First-principles data

compound	symmetry	system	method	remark	result	observed
KAsO3	Fd-3m	at 12 GPa	PBE	-	lattice constant a 9.806 Å; density 4.564 g/cm³; mean distance to the nearest neighbour 1.987 Å; shortest distance from As to its first shell of neighbours 1.865 Å; longest distance from As to its first shell of neighbours 1.865 Å; change in volume -7.959 %	-
GaAlN2	P3m1	+0.75% biaxial strain in the (0001) plane	PBE+D3(BJ)+SOC	-	calculated band gap 2.72 eV	-
AlN	F4̄3m	-	HSE06	-	calculated smallest direct gap 5.673 eV	AlN (F-43m): smallest direct gap 5.93 eV (film, spectroscopic ellipsometry)
AlB6N4Sb3	Cm	-	PBEsol	-	density of states within about 0.4 eV of the Fermi level 0.165 states/eV per atom	-
Ba₃Ge	P6₃/mcm	-	PBE+D3(BJ)	-	density 3.777 g/cm³; mean distance to the nearest neighbour 3.245 Å; lattice constant a 8.069 Å; lattice constant c 7.558 Å; mean distance from the Ge site to its 6 nearest neighbours 3.245 Å	-
Ag	C2/m	+1.2% biaxial strain parallel to (001)	MS2	-	density of states within about 0.2 eV of the Fermi level 0.273 states/eV per atom; mean Fermi velocity 13.95 10⁵ m/s	-
Hg₃CdSTe₃	Pmm2	+1.5% uniaxial strain parallel to [100]	HSE06	doubtful: the step to a band edge, which was taken from another method's bands, may not hold here	calculated band gap 0.00 eV	-
In₂Cu₂AgNi	P6̄m2	at a pressure of 3 GPa	SevenNet-0 (machine-learned potential)	-	volume 15.7 Å³ per atom	-
Y₄Sb₂Te₃	P4̄3m	-	r2SCAN	-	formation energy -0.98 eV per atom	-
SiGe	Amm2	-	Tersoff (force field)	without LO-TO splitting	highest zone-center phonon 501 cm⁻¹	Si0.5Ge0.5 (diamond-type random alloy, Fd-3m): highest zone-centre phonon 490 cm⁻¹ (film, 300 K, Raman scattering)
alpha-Si3N4	P31c	-1.5% biaxial strain in the (11-20) plane	LDA	-	calculated band gap 4.35 eV	unstrained Si3N4 (P31c): optical gap 5.6 eV (powder, diffuse reflectance edge)
SnSiO4	Cmmm	on the lattice of SnGeO4	PBE0@PBE	-	calculated band gap 3.68 eV	-
WNiSrBaO₆	F4̄3m	+1.6% uniaxial strain parallel to [001]	PBEsol	-	largest spin moment on one atom 1.579 μB; energy relative to the unstrained cell 1.618 meV/atom; uniaxial stress, positive in tension 2.719 GPa	-
CoRh	P3̄m1	+1% uniaxial strain parallel to [112̄0]	PBE	-	lattice constant a 2.654 Å; lattice constant c 8.370 Å; density 10.46 g/cm³; mean distance to the nearest neighbour 2.521 Å; shortest distance from Rh to its first shell of neighbours 2.584 Å; longest distance from Rh to its first shell of neighbours 2.761 Å	-
MgP₂TiSe₆	C2	-	r²SCAN+D3(BJ)	not the ground state	density of states at the Fermi level 0.260 states/eV per atom; spin polarisation near the Fermi level 43.60 %; largest spin moment on one atom 1.191 μB	-
Pb₃GeSn₂	P3m1	at a pressure of 6 GPa	r2SCAN	-	volume 32.2 Å³ per atom	-
ZrHfS₄	P4̄m2	-	PBE	-	calculated smallest direct gap 0.934 eV	-
K3Na3MnO4	P63mc	-	PBE+U	-	formation energy -1.46 eV per atom	-
tetragonal LiBO₂	-	-	HSE06@PBE	-	calculated band gap 9.15 eV	LiBO2 (P21/c): optical gap 7.56 eV (vacuum-UV transmission cutoff)
spinel Co₃S₄	-	+2% biaxial strain parallel to (001)	WC	-	volume 14.1 Å³ per atom	unstrained Co3S4 (Fd-3m): volume 14.84 Å³/atom (diffraction)
ZrHfBa₂O₆	P4/mmm	at a pressure of 1.5 GPa	PBEsol	-	lowest optical phonon at the zone centre (negative if imaginary) 82.62 cm⁻¹; mean electronic relative permittivity 4.831; long-wavelength refractive index (mean over directions) 2.198; birefringence (extraordinary less ordinary index) -0.001	-
CoBaOSe	Cmcm	-	PET-OMat-S (machine-learned potential)	without LO-TO splitting	highest zone-center phonon 602 cm⁻¹	-
Al₄As₃Sb	Pmm2	-	LDA	doubtful	electron effective mass 0.24 electron masses	-
Nb	-	-	optB88-vdW	-	density of states within about 0.2 eV of the Fermi level 1.559 states/eV per atom; mean Fermi velocity 5.511 10⁵ m/s; shear modulus (Hill average) 16.77 GPa; Young's modulus (Hill average) 48.72 GPa; elastic constant C11 242.1 GPa; elastic constant C12 137.7 GPa	shear modulus 38 GPa (annealed), Young's modulus 104.9 GPa (bcc, polycrystal, 298 K), C11 246 GPa (cubic, single crystal, 298 K), C12 134 GPa (single crystal, 298 K, adiabatic)
Sn₂GeSi	P4̄m2	-0.5% uniaxial strain parallel to [110]	PBE	-	energy relative to the unstrained cell 0.134 meV/atom; uniaxial stress, positive in tension -0.277 GPa	-
CaF₂	Pnnm	-	PBEsol0	-	calculated band gap 9.70 eV	CaF2 (Fm-3m): band gap 12.5 eV
Al₅Rh₄Ni	P4/m	-	BLYP	doubtful: it includes the strain energy of another functional's geometry	formation energy -0.91 eV per atom	-
Sn₄Se₃S₅	Cm	+0.75% biaxial strain parallel to (001)	PBE+D3(BJ)	-	hole mass (harmonic mean over directions) 0.696 m_e; energy relative to the unstrained cell 1.039 meV/atom; mean in-plane stress, positive in tension 0.953 GPa	-
cubic BaSnO3	Pm-3m	-	MACE-MPA-0 (machine-learned potential)	-	shear modulus (Hill average) 83.01 GPa; Young's modulus (Hill average) 206.1 GPa; elastic constant C11 246.6 GPa; elastic constant C12 76.03 GPa; elastic constant C44 81.51 GPa; Poisson's ratio (Hill average) 0.241	shear modulus 99.9 GPa (cubic, ceramic, 298 K, about 95% dense), Young's modulus 244 GPa (cubic, ceramic, 298 K, about 95% dense), Poisson's ratio 0.221 (polycrystal, 95% dense, ultrasonic pulse-echo)
rhombohedral NbLiO₃	R3c	+3% biaxial strain parallel to (112̄0)	PBE0@PBE	-	calculated band gap 5.96 eV	unstrained NbLiO3 (R3c): optical gap 3.68 eV (direct, stoichiometric composition)
MoSnO₅	Pmn2₁	-	PET-OMat-S (machine-learned potential)	-	highest zone-centre vibration of the computed cell 874.4 cm⁻¹	-
Al₈Co₄Y	I4/mmm	-	PBEsol	-	density 4.947 g/cm³; mean distance to the nearest neighbour 2.539 Å; lattice constant a 8.472 Å; lattice constant c 5.055 Å; mean distance from the Co site to its 10 nearest neighbours 2.528 Å	-